Simulation summary

* CsNaLiTaS4 (I-4): PET-MAD-S 1.6 (machine-learned potential) polycrystalline shear wave velocity 1.709 km/s, Θ_D (elastic) 188.1 K
* Hf3C2N (P-3m1): hybrid DFT (HSE06) (remark: without LO-TO splitting) highest-frequency Γ mode without LO–TO splitting 674 cm⁻¹
* alpha-quartz silicon dioxide (P3221): DFT (PBEsol) V/N 12.9 Å³ per atom; vs experiment: volume 12.56 Å³/atom (diffraction)
* MnFeSi8 (Cmmm): PET-OMat-S (machine-learned potential) G_Hill 53.02 GPa, Young's modulus (Voigt–Reuss–Hill average) 139.5 GPa, largest normal-mode wavenumber at the simulation cell's Brillouin-zone center 413.5 cm⁻¹, alloy formation enthalpy from the I4/mmm parent compounds FeSi4 and MnSi4 0.782 meV/atom, isotropic Poisson ratio (VRH) 0.316, longitudinal sound speed in the polycrystalline material 7.163 km/s
* AlGa4Sb2As3 (Cm): DFT (r2SCAN) direction-averaged hole mass m_h (harmonic mean) 0.120 m0, largest normal-mode wavenumber at the simulation cell's Brillouin-zone center 352.2 cm⁻¹, alloy formation enthalpy from the Cm parent compounds Al5Sb2As3 and Ga5Sb2As3 -2.513 meV/atom
* Mg2LaTaO6 (C2/m): DFT (r2SCAN) computed electronic band gap 3.69 eV
* Ti2N (dititanium nitride) (R-3m): PET-OMAD-S (machine-learned potential) (remark: without LO-TO splitting) highest-frequency Γ mode without LO–TO splitting 617 cm⁻¹
* GeSSe (I212121): DFT (PBEsol) V/N 25.2 Å³ per atom
* Ca2SnF8 (C2/m): DFT (PBEsol) ΔE_f -3.29 eV/atom
* Na2Ga2SSe3 (C2): SevenNet-0 (machine-learned potential) G_Hill 7.39 GPa, Young's modulus (Voigt–Reuss–Hill average) 20.10 GPa, isotropic Poisson ratio (VRH) 0.360, longitudinal sound speed in the polycrystalline material 3.066 km/s, polycrystalline shear wave velocity 1.435 km/s, Θ_D (elastic) 161.8 K
* KCd2InSe4 (I-42m): GW (G0W0@HSE06) computed electronic band gap 1.89 eV
* Ca2TlIO6 (R3): DFT (PBEsol) bulk modulus 80 GPa